Simulation summary

MgTaNi2 (P4/mmm)
functional: r2SCAN
bulk modulus: 117 GPa

orthorhombic InAuNi (Imma), +3% [010] uniaxial strain
functional: r2SCAN
remark: without LO-TO splitting
highest zone-center phonon frequency: 242 cm⁻¹

tetragonal MoHf₂ (I4/mmm)
functional: r2SCAN
density of states within about 0.2 eV of the Fermi level: 1.264 states/eV per atom
mean Fermi velocity: 3.605 10⁵ m/s
Drude plasma energy (mean over directions): 5.292 eV
Drude plasma energy (in the basal plane): 5.559 eV
Drude plasma energy (along c): 4.712 eV
resistivity times mean free path, ρλ (mean over directions): 7.518 10⁻¹⁶ Ω m²

orthorhombic ZnSn₃Se₄ (Amm2)
functional: r2SCAN
remark: without LO-TO splitting
highest zone-center phonon frequency: 189 cm⁻¹

orthorhombic MgCaS₂ (Cmcm)
functional: PET-OMat-S (machine-learned potential)
formation energy: -1.72 eV per atom

CdY2O4 (Cmcm)
functional: HLE17
mean electron effective mass: 0.50 electron masses

orthorhombic Zn₂BeS₃ (Imm2)
functional: LDA
transverse speed of sound in a polycrystal: 3.422 km/s
elastic Debye temperature: 443.1 K

monoclinic ordered In₀.₄Sc₀.₆N (C2/m)
functional: HSE06
computed smallest direct gap: 2.496 eV

Cu2InScO4 (P2/m), on the lattice of Cu2InAlO4
functional: HLE17
computed smallest direct gap: 2.280 eV

tetragonal CdLiPTe₄ (I4̄), -2.4% [110] uniaxial strain
functional: HSE06
remark: without LO-TO splitting
highest zone-center phonon frequency: 375 cm⁻¹

tetragonal Ag₂KPS₄ (I4̄2m)
functional: WC
volume: 22.0 Å³ per atom
lab value: volume = 22.56 Å³/atom (diffraction)

trigonal Ga₂In₂SbAs₃ (P3m1)
functional: PBEsol
formation energy: -0.18 eV per atom